Calculated properties

## Fe4ZnB4 (Immm)
r²SCAN results
largest site-resolved magnetic moment: 2.11 μB
volume magnetization μ0M: 1.11 T
absolute DOS spin polarization at EF: 21 %
energy of the lowest non-ferromagnetic order relative to the ferromagnetic state: 17 meV per magnetic atom

## cobalt antimonate (P-31m, no. 162)
r2SCAN+U results
largest site-resolved magnetic moment: 2.69 μB
volume magnetization μ0M: 0.00 T
energy of the lowest non-ferromagnetic order relative to the ferromagnetic state: -5 meV per magnetic atom
observed: CoSb2O6 (P42/mnm): ordered moment 3.3 μB (for Co, give or take 0.2, extrapolated to 0 K, by neutron diffraction)

## Ba5CdSb2 (I4/mcm)
r2SCAN+rVV10 results
largest site-resolved magnetic moment: 0.14 μB
volume magnetization μ0M: 0.02 T
absolute DOS spin polarization at EF: 33 %
energy of the lowest non-ferromagnetic order relative to the ferromagnetic state: 31 meV per magnetic atom

## VLiO2 (I41/amd, no. 141)
r2SCAN+U results
largest site-resolved magnetic moment: 1.51 μB
volume magnetization μ0M: 0.00 T

## Ti2Be3Zn (R-3m)
r²SCAN results
largest site-resolved magnetic moment: 0.93 μB
volume magnetization μ0M: 0.41 T
absolute DOS spin polarization at EF: 32 %
energy of the lowest non-ferromagnetic order relative to the ferromagnetic state: 72 meV per magnetic atom

## Rh2H3 (P-4m2, no. 115)
r²SCAN results
remark: the magnetic order is undecided
largest site-resolved magnetic moment: 0.11 μB
volume magnetization μ0M: 0.09 T
absolute DOS spin polarization at EF: 40 %
energy of the lowest non-ferromagnetic order relative to the ferromagnetic state: 0.9 meV per magnetic atom

## InNbTi2 (P4/mmm, no. 123)
r²SCAN results
largest site-resolved magnetic moment: 0.54 μB
volume magnetization μ0M: 0.00 T
absolute DOS spin polarization at EF: 0.0 %
energy of the lowest non-ferromagnetic order relative to the ferromagnetic state: -18.1 meV per magnetic atom

## NiRa2Cl6 (Fm-3m, no. 225)
r2SCAN+rVV10 results
largest site-resolved magnetic moment: 1.58 μB
volume magnetization μ0M: 0.00 T
energy of the lowest non-ferromagnetic order relative to the ferromagnetic state: -8 meV per magnetic atom

## CuNi2O4 (Cmmm)
r²SCAN results
largest site-resolved magnetic moment: 1.35 μB
volume magnetization μ0M: 0.00 T
absolute DOS spin polarization at EF: 0.0 %
energy of the lowest non-ferromagnetic order relative to the ferromagnetic state: -22 meV per magnetic atom

## La3BaO2 (R-3m, no. 166)
r²SCAN results
largest site-resolved magnetic moment: 0.30 μB
volume magnetization μ0M: 0.00 T
absolute DOS spin polarization at EF: 0.0 %
energy of the lowest non-ferromagnetic order relative to the ferromagnetic state: -4 meV per magnetic atom

## Ni4Sr4Ge (P3m1, no. 156)
r²SCAN results
remark: the magnetic order is undecided
largest site-resolved magnetic moment: 0.42 μB
volume magnetization μ0M: 0.03 T
absolute DOS spin polarization at EF: 31 %
energy of the lowest non-ferromagnetic order relative to the ferromagnetic state: 0.1 meV per magnetic atom

## α-MnAs (P63/mmc)
GGA-PBE results
largest site-resolved magnetic moment: 2.87 μB
volume magnetization μ0M: 1.05 T
absolute DOS spin polarization at EF: 27 %
energy of the lowest non-ferromagnetic order relative to the ferromagnetic state: 2 meV per magnetic atom
observed: ordered moment 3.3 μB (for Mn, at 4 K, by neutron diffraction), saturation magnetisation 0.842 T (298 K)

## Fe2BeSi (I4/mmm)
r²SCAN results
largest site-resolved magnetic moment: 1.55 μB
volume magnetization μ0M: 0.00 T
absolute DOS spin polarization at EF: 0.0 %
energy of the lowest non-ferromagnetic order relative to the ferromagnetic state: -32.9 meV per magnetic atom

## uranium diboride (P6/mmm, no. 191)
r²SCAN results
remark: the magnetic order is undecided
largest site-resolved magnetic moment: 1.02 μB
volume magnetization μ0M: 0.42 T
absolute DOS spin polarization at EF: 20 %
energy of the lowest non-ferromagnetic order relative to the ferromagnetic state: 2.4 meV per magnetic atom

## PbMn2As2 (P-3m1, no. 164)
r2SCAN+rVV10 results
largest site-resolved magnetic moment: 4.02 μB
volume magnetization μ0M: 0.00 T
energy of the lowest non-ferromagnetic order relative to the ferromagnetic state: -296 meV per magnetic atom

## Zn2MnAs2 (P-3m1, no. 164)
r2SCAN+rVV10 results
largest site-resolved magnetic moment: 4.39 μB
volume magnetization μ0M: 0.00 T
energy of the lowest non-ferromagnetic order relative to the ferromagnetic state: -34 meV per magnetic atom

## RuSr2H5 (I4mm, no. 107)
r²SCAN results
largest site-resolved magnetic moment: 0.14 μB
volume magnetization μ0M: 0.10 T
absolute DOS spin polarization at EF: 36 %

## CrMnCsBr6 (R3, no. 146)
r2SCAN+U+rVV10 results
largest site-resolved magnetic moment: 4.50 μB
volume magnetization μ0M: 0.34 T
energy of the lowest non-ferromagnetic order relative to the ferromagnetic state: 28 meV per magnetic atom

## BeThB (P-6m2, no. 187)
r²SCAN results
largest site-resolved magnetic moment: 0.17 μB
volume magnetization μ0M: 0.15 T
absolute DOS spin polarization at EF: 32 %

## BaK2 (P63/mmc, no. 194)
r²SCAN results
largest site-resolved magnetic moment: 0.12 μB
volume magnetization μ0M: 0.02 T
absolute DOS spin polarization at EF: 7 %

## Ge2TaSe4 (P3m1, no. 156)
r²SCAN results
remark: the magnetic order is undecided
largest site-resolved magnetic moment: 0.42 μB
volume magnetization μ0M: 0.05 T
absolute DOS spin polarization at EF: 54 %
energy of the lowest non-ferromagnetic order relative to the ferromagnetic state: 0.0 meV per magnetic atom

## Fe3Pt2Cu (Cmmm)
r2SCAN+rVV10 results
largest site-resolved magnetic moment: 3.23 μB
volume magnetization μ0M: 1.49 T
absolute DOS spin polarization at EF: 55 %
energy of the lowest non-ferromagnetic order relative to the ferromagnetic state: 79 meV per magnetic atom

## TaRuPt4Si (P4/mmm)
r²SCAN results
remark: the magnetic order is undecided
largest site-resolved magnetic moment: 0.43 μB
volume magnetization μ0M: 0.07 T
absolute DOS spin polarization at EF: 61 %
energy of the lowest non-ferromagnetic order relative to the ferromagnetic state: 2 meV per magnetic atom

## ScVB4 (Pmmm)
r²SCAN results
largest site-resolved magnetic moment: 0.82 μB
volume magnetization μ0M: 0.00 T
absolute DOS spin polarization at EF: 0.0 %
energy of the lowest non-ferromagnetic order relative to the ferromagnetic state: -29 meV per magnetic atom

## Hg2Mn4Sr3P6 (C2/m, no. 12)
r2SCAN+rVV10 results
largest site-resolved magnetic moment: 3.89 μB
volume magnetization μ0M: 0.00 T
energy of the lowest non-ferromagnetic order relative to the ferromagnetic state: -308 meV per magnetic atom

## MgScGe (Pnma, no. 62)
r²SCAN results
largest site-resolved magnetic moment: 0.21 μB
volume magnetization μ0M: 0.09 T
absolute DOS spin polarization at EF: 11 %
energy of the lowest non-ferromagnetic order relative to the ferromagnetic state: 6 meV per magnetic atom

## V2CS (P63/mmc, no. 194)
r²SCAN results
remark: the magnetic order is undecided
largest site-resolved magnetic moment: 0.40 μB
volume magnetization μ0M: 0.00 T
absolute DOS spin polarization at EF: 0.0 %
energy of the lowest non-ferromagnetic order relative to the ferromagnetic state: -1 meV per magnetic atom

## TcAgO3 (Pm-3m, no. 221)
r²SCAN results
largest site-resolved magnetic moment: 0.74 μB
volume magnetization μ0M: 0.00 T
absolute DOS spin polarization at EF: 0.0 %
energy of the lowest non-ferromagnetic order relative to the ferromagnetic state: -49 meV per magnetic atom

## BaTiCuAs2 (I-4m2)
r²SCAN results
largest site-resolved magnetic moment: 0.61 μB
volume magnetization μ0M: 0.08 T
absolute DOS spin polarization at EF: 64 %
energy of the lowest non-ferromagnetic order relative to the ferromagnetic state: 0.0 meV per magnetic atom

## MnLiS2 (Pnnm, no. 58)
r²SCAN results
largest site-resolved magnetic moment: 3.59 μB
volume magnetization μ0M: 0.00 T
energy of the lowest non-ferromagnetic order relative to the ferromagnetic state: -20 meV per magnetic atom

## LiCu5Be(BF4)F12 (P-1)
r2SCAN+rVV10 results
remark: the magnetic order is undecided
largest site-resolved magnetic moment: 0.76 μB
volume magnetization μ0M: 0.04 T
energy of the lowest non-ferromagnetic order relative to the ferromagnetic state: -17 meV per magnetic atom

## Mo6NaSe2S6 (R-3, no. 148)
r²SCAN results
remark: the magnetic order is undecided
largest site-resolved magnetic moment: 0.11 μB
volume magnetization μ0M: 0.05 T
absolute DOS spin polarization at EF: 24 %
energy of the lowest non-ferromagnetic order relative to the ferromagnetic state: 2 meV per magnetic atom